DFT results

r2SCAN0 gives Ba<sub>3</sub>YMg<sub>8</sub>(PO<sub>4</sub>)<sub>8</sub> [P-3, No. 147] a volume per atom of 13.9 Å3/atom.
r2SCAN predicts that Pd<sub>5</sub>BiSe [P4/mmm, No. 123] has a volume per atom of 17.5 Å3/atom.
r2SCAN+rVV10 predicts that LaAgZnAs<sub>2</sub> [P3m1, No. 156] has a volume per atom of 22.5 Å3/atom.
r2SCAN predicts that LaMg<sub>3</sub>Ag<sub>2</sub> [P6/mmm, No. 191] has a volume per atom of 23.3 Å3/atom.
r2SCAN+rVV10 predicts that Cu<sub>2</sub>ZnSiTe<sub>2</sub>S<sub>2</sub> [C2, No. 5] has a volume per atom of 21.6 Å3/atom.
r2SCAN+rVV10 predicts that RuSbS [P2<sub>1</sub>/c, No. 14] has a volume per atom of 18.4 Å3/atom.
HSEsol predicts that TlLaP<sub>2</sub>S<sub>6</sub> [P2<sub>1</sub>/c, No. 14] has a volume per atom of 23.9 Å3/atom.
r2SCAN predicts that NaGe<sub>3</sub>P<sub>3</sub> [Pmc2<sub>1</sub>, No. 26] has a volume per atom of 22.7 Å3/atom. When it is measured, the volume is 22.51 Å³/atom (93 K, diffraction).
r2SCAN+rVV10 gives ordered CdGeAs<sub>0.5</sub>P<sub>1.5</sub> [C2, No. 5] a volume per atom of 22.9 Å3/atom.
r2SCAN predicts that FePd<sub>5</sub>As [P4/mmm, No. 123] has a volume per atom of 15.3 Å3/atom.
r2SCAN predicts that Ag<sub>8</sub>Zn<sub>4</sub>In [C2/m, No. 12] has a volume per atom of 16.6 Å3/atom.
r2SCAN gives YMoN<sub>2</sub> [C2/m, No. 12] a volume per atom of 11.8 Å3/atom.
r2SCAN predicts that PuAu<sub>3</sub> [Cmcm, No. 63] has a volume per atom of 21.2 Å3/atom.
r2SCAN gives Pt<sub>5</sub>Cu<sub>2</sub>Sn [Pbam, No. 55] a volume per atom of 15.0 Å3/atom.
r2SCAN+rVV10 predicts that CuPd(CN)<sub>4</sub> [Cmcm, No. 63] has a volume per atom of 16.0 Å3/atom.
r2SCAN gives La<sub>4</sub>Ru [I4<sub>1</sub>/amd, No. 141] a volume per atom of 34.6 Å3/atom.
r2SCAN predicts that Mg<sub>7</sub>In<sub>4</sub> [C2/m, No. 12] has a volume per atom of 22.6 Å3/atom.
r2SCAN+rVV10 gives BaGeO<sub>3</sub> [P6<sub>3</sub>/mmc, No. 194] a volume per atom of 13.9 Å3/atom.
r2SCAN gives Sc<sub>4</sub>Hf<sub>3</sub>O<sub>12</sub> [P-1, No. 2] a volume per atom of 11.6 Å3/atom.
r2SCAN gives Cs<sub>2</sub>Pt [P6<sub>3</sub>/mmc, No. 194] a volume per atom of 38.0 Å3/atom.
r2SCAN+rVV10 predicts that Ga4SnS7 [Pc] has a volume per atom of 22.9 Å3/atom. Experiment gives it a volume of 22.91 Å³/atom (293 K, diffraction).
r2SCAN gives λ-MnO<sub>2</sub> a volume per atom of 10.7 Å3/atom. When MnO2 (P42/mnm) is measured, the volume is 9.24 Å³/atom (diffraction).
r2SCAN gives Fe<sub>3</sub>Pt<sub>4</sub>Ag [P4/mmm, No. 123] a volume per atom of 14.5 Å3/atom.
r2SCAN predicts that Ni<sub>2</sub>ZrIn [P6<sub>3</sub>/mmc, No. 194] has a volume per atom of 15.9 Å3/atom.
PBE0 gives Sr<sub>7</sub>Mg<sub>16</sub>HgO<sub>24</sub> [Fmmm, No. 69] (spin-restricted) a volume per atom of 12.1 Å3/atom.
r2SCAN gives Tl2TiO3 [Pnma] a volume per atom of 19.3 Å3/atom.
r2SCAN+rVV10 gives Ba<sub>3</sub>Au<sub>4</sub>Sb<sub>4</sub> [C2/m, No. 12] a volume per atom of 28.9 Å3/atom.
r2SCAN predicts that Ba13Nb14O42 [P-1] has a volume per atom of 13.8 Å3/atom.
r2SCANh gives BaY<sub>2</sub>NiO<sub>5</sub> [Immm, No. 71] a volume per atom of 13.6 Å3/atom. When BaY2NiO5 (Immm) is measured, the volume is 13.63 Å³/atom (294 K, diffraction).
r2SCAN gives Mg<sub>2</sub>Rh<sub>3</sub>As<sub>3</sub> [Immm, No. 71] a volume per atom of 17.4 Å3/atom.
r2SCAN+U predicts that Cr8O21 [P-1] has a volume per atom of 14.0 Å3/atom.
r2SCAN gives LaIr<sub>2</sub>Zn<sub>2</sub> [P4/mmm, No. 123] a volume per atom of 18.9 Å3/atom.